NaBaTa2O6 (P4/mmm) was studied in SevenNet-0 (machine-learned potential), where its elastic constant C44 equals 68.85 GPa, its Poisson's ratio (Voigt–Reuss–Hill average) equals 0.289, its longitudinal acoustic velocity (polycrystalline average) equals 6.209 km s⁻¹, its transverse sound velocity vt of the polycrystalline aggregate equals 3.381 km s⁻¹ and its Debye temperature from elastic wave velocities equals 472.4 K.
ordered Cd0.125Hg0.5Zn0.375S (R3m) was studied in PET-OMat-S (machine-learned potential), where its elastic constant C44 equals 19.10 GPa, its Poisson's ratio (Voigt–Reuss–Hill average) equals 0.333, its longitudinal acoustic velocity (polycrystalline average) equals 3.755 km s⁻¹, its transverse sound velocity vt of the polycrystalline aggregate equals 1.880 km s⁻¹ and its Debye temperature from elastic wave velocities equals 217.0 K.
PdAg2Sn4 (R-3m) was studied in SevenNet-0 (machine-learned potential), where its elastic constant C44 equals 15.16 GPa, its Poisson's ratio (Voigt–Reuss–Hill average) equals 0.431, its longitudinal acoustic velocity (polycrystalline average) equals 3.054 km s⁻¹, its transverse sound velocity vt of the polycrystalline aggregate equals 1.062 km s⁻¹ and its Debye temperature from elastic wave velocities equals 124.5 K.
Within MACE-MPA-0 (machine-learned potential), AgCu2AsSe4 (I-42m) is found to have an elastic constant C44 of 16.17 GPa, a Poisson's ratio (Voigt–Reuss–Hill average) of 0.372, a longitudinal acoustic velocity (polycrystalline average) of 3.545 km s⁻¹, a transverse sound velocity vt of the polycrystalline aggregate of 1.601 km s⁻¹ and a Debye temperature from elastic wave velocities of 187.5 K.
Within DFT-PBEsol, NaLaOsH6 (F-43m) is found to have an elastic constant C44 of 33.83 GPa, a Poisson's ratio (Voigt–Reuss–Hill average) of 0.268, a longitudinal acoustic velocity (polycrystalline average) of 4.229 km s⁻¹, a transverse sound velocity vt of the polycrystalline aggregate of 2.381 km s⁻¹ and a Debye temperature from elastic wave velocities of 358.5 K.
Within PET-OMat-S (machine-learned potential), BaRhIrSn2 (I-4m2) is found to have an elastic constant C44 of 33.83 GPa, a Poisson's ratio (Voigt–Reuss–Hill average) of 0.290, a longitudinal acoustic velocity (polycrystalline average) of 3.260 km s⁻¹, a transverse sound velocity vt of the polycrystalline aggregate of 1.773 km s⁻¹ and a Debye temperature from elastic wave velocities of 202.1 K.
Within MACE-MPA-0 (machine-learned potential), ordered Mg0.25Hg0.75S0.5Se0.5 (R3m) is found to have an elastic constant C44 of 11.89 GPa, a Poisson's ratio (Voigt–Reuss–Hill average) of 0.358, a longitudinal acoustic velocity (polycrystalline average) of 3.168 km s⁻¹, a transverse sound velocity vt of the polycrystalline aggregate of 1.488 km s⁻¹ and a Debye temperature from elastic wave velocities of 164.1 K.
Within SevenNet-0 (machine-learned potential), PdAu2Sn4 (R-3m) (remark: doubtful: it relaxed to a cell whose proportions differ from the given one's by over 8%) is found to have an elastic constant C44 of 12.34 GPa, a Poisson's ratio (Voigt–Reuss–Hill average) of 0.439, a longitudinal acoustic velocity (polycrystalline average) of 2.789 km s⁻¹, a transverse sound velocity vt of the polycrystalline aggregate of 0.920 km s⁻¹ and a Debye temperature from elastic wave velocities of 108.2 K.
Within PET-MAD-S 1.6+D3(BJ) (machine-learned potential), Ga2Al4P3As3 (P-4m2) is found to have an elastic constant C44 of 57.56 GPa, a Poisson's ratio (Voigt–Reuss–Hill average) of 0.252, a Vickers hardness HV from an empirical formula of 6.668 GPa, a longitudinal acoustic velocity (polycrystalline average) of 6.022 km s⁻¹, a transverse sound velocity vt of the polycrystalline aggregate of 3.470 km s⁻¹ and a Debye temperature from elastic wave velocities of 413.7 K.
Cs4RbAgO2Te (P4/mmm) was studied in DFT-PBEsol, where its elastic constant C44 equals 5.70 GPa, its maximum zone-centre phonon frequency ω_max of the modelled cell equals 515.5 cm-1, its formation energy referenced to the P4/mmm phases of Cs5AgO2Te and Rb5AgO2Te equals 7.052 meV per atom, its Poisson's ratio (Voigt–Reuss–Hill average) equals 0.324, its longitudinal acoustic velocity (polycrystalline average) equals 2.610 km s⁻¹ and its transverse sound velocity vt of the polycrystalline aggregate equals 1.331 km s⁻¹.
Within DFT-r2SCAN, Y2PtCu (Fm-3m) is found to have an elastic constant C44 of 37.95 GPa, a Poisson's ratio (Voigt–Reuss–Hill average) of 0.329, a longitudinal acoustic velocity (polycrystalline average) of 4.153 km s⁻¹, a transverse sound velocity vt of the polycrystalline aggregate of 2.098 km s⁻¹ and a Debye temperature from elastic wave velocities of 254.1 K.
Within MACE-MPA-0 (machine-learned potential), ordered BaZnGe0.5Sn0.5 (P-6m2) is found to have an elastic constant C44 of 22.93 GPa, a Poisson's ratio (Voigt–Reuss–Hill average) of 0.261, a longitudinal acoustic velocity (polycrystalline average) of 3.541 km s⁻¹, a transverse sound velocity vt of the polycrystalline aggregate of 2.013 km s⁻¹ and a Debye temperature from elastic wave velocities of 213.7 K.
Within PET-OMat-S (machine-learned potential), CaPdGa2Ge (I4mm) is found to have an elastic constant C44 of 29.70 GPa, a Poisson's ratio (Voigt–Reuss–Hill average) of 0.338, a longitudinal acoustic velocity (polycrystalline average) of 4.148 km s⁻¹, a transverse sound velocity vt of the polycrystalline aggregate of 2.053 km s⁻¹ and a Debye temperature from elastic wave velocities of 253.4 K.
Within DFT-r2SCAN, Rh2CuGe (Fm-3m) is found to have an elastic constant C44 of 93.86 GPa, a Poisson's ratio (Voigt–Reuss–Hill average) of 0.345, a longitudinal acoustic velocity (polycrystalline average) of 5.525 km s⁻¹, a transverse sound velocity vt of the polycrystalline aggregate of 2.689 km s⁻¹ and a Debye temperature from elastic wave velocities of 381.8 K.
Within PET-OMAD-S (machine-learned potential), GaN (Cmc21) is found to have an elastic constant C44 of 87.42 GPa, a Poisson's ratio (Voigt–Reuss–Hill average) of 0.263, a longitudinal acoustic velocity (polycrystalline average) of 7.225 km s⁻¹, a transverse sound velocity vt of the polycrystalline aggregate of 4.096 km s⁻¹ and a Debye temperature from elastic wave velocities of 602.8 K. Experimentally, GaN (P63mc) has a transverse speed of sound of 4.44 km/s (from the single-crystal elastic constants) and a Debye temperature of 600 K (298 K). Experimentally, GaN (wurtzite, P63mc) has a Poisson's ratio of 0.23 and a longitudinal speed of sound of 8 km/s.
Within MACE-MPA-0 (machine-learned potential), SrCO3 (R3m) is found to have an elastic constant C44 of 18.01 GPa, a Poisson's ratio (Voigt–Reuss–Hill average) of 0.286, a longitudinal acoustic velocity (polycrystalline average) of 4.923 km s⁻¹, a transverse sound velocity vt of the polycrystalline aggregate of 2.693 km s⁻¹ and a Debye temperature from elastic wave velocities of 374.0 K. In the lab, SrCO3 (Pnma) shows a longitudinal speed of sound of 5.3 km/s (isotropic average from Brillouin elastic constants) and a transverse speed of sound of 2.8 km/s (isotropic average from Brillouin elastic constants).
Au2AgIn2Sn (P-4m2) was studied in PET-OMat-S (machine-learned potential), where its elastic constant C44 equals 5.51 GPa, its Poisson's ratio (Voigt–Reuss–Hill average) equals 0.439, its longitudinal acoustic velocity (polycrystalline average) equals 2.692 km s⁻¹, its transverse sound velocity vt of the polycrystalline aggregate equals 0.887 km s⁻¹ and its Debye temperature from elastic wave velocities equals 104.4 K.
IrCo3Si4 (R3) was studied in PET-OMAD-S (machine-learned potential), where its elastic constant C44 equals 97.83 GPa, its Poisson's ratio (Voigt–Reuss–Hill average) equals 0.315, its longitudinal acoustic velocity (polycrystalline average) equals 6.420 km s⁻¹, its transverse sound velocity vt of the polycrystalline aggregate equals 3.340 km s⁻¹ and its Debye temperature from elastic wave velocities equals 496.1 K.
Within SevenNet-0 (machine-learned potential), BaErB2O6 (R-3) is found to have an elastic constant C44 of 18.79 GPa, a Poisson's ratio (Voigt–Reuss–Hill average) of 0.344, a longitudinal acoustic velocity (polycrystalline average) of 4.434 km s⁻¹, a transverse sound velocity vt of the polycrystalline aggregate of 2.165 km s⁻¹ and a Debye temperature from elastic wave velocities of 296.0 K.
MgBe2ZnSe4 (P-42m) was studied in PET-OMat-S (machine-learned potential), where its elastic constant C44 equals 37.16 GPa, its Poisson's ratio (Voigt–Reuss–Hill average) equals 0.280, its longitudinal acoustic velocity (polycrystalline average) equals 4.917 km s⁻¹, its transverse sound velocity vt of the polycrystalline aggregate equals 2.716 km s⁻¹ and its Debye temperature from elastic wave velocities equals 326.1 K.
ordered In0.4Ga0.2Al0.4N (R3m) was studied in PET-MAD-S 1.6 (machine-learned potential), where its elastic constant C44 equals 68.24 GPa, its Poisson's ratio (Voigt–Reuss–Hill average) equals 0.291, its Vickers hardness HV from an empirical formula equals 12.63 GPa, its longitudinal acoustic velocity (polycrystalline average) equals 7.137 km s⁻¹, its transverse sound velocity vt of the polycrystalline aggregate equals 3.875 km s⁻¹ and its Debye temperature from elastic wave velocities equals 552.8 K.
Within SOGGA, CdAl2 (Fm-3m) is found to have an elastic constant C44 of 14.90 GPa and a Poisson's ratio (Voigt–Reuss–Hill average) of 0.449.
ordered Hg0.2Zn0.8Te (P3m1) was studied in Stillinger-Weber (force field), where its elastic constant C44 equals 16.19 GPa, its Poisson's ratio (Voigt–Reuss–Hill average) equals 0.332, its longitudinal acoustic velocity (polycrystalline average) equals 3.464 km s⁻¹, its transverse sound velocity vt of the polycrystalline aggregate equals 1.736 km s⁻¹ and its Debye temperature from elastic wave velocities equals 187.8 K.
ordered CdS0.2Se0.4Te0.4 (R3m) was studied in PET-OMAD-S (machine-learned potential), where its elastic constant C44 equals 33.46 GPa, its Poisson's ratio (Voigt–Reuss–Hill average) equals 0.315, its longitudinal acoustic velocity (polycrystalline average) equals 3.700 km s⁻¹, its transverse sound velocity vt of the polycrystalline aggregate equals 1.925 km s⁻¹ and its Debye temperature from elastic wave velocities equals 223.7 K.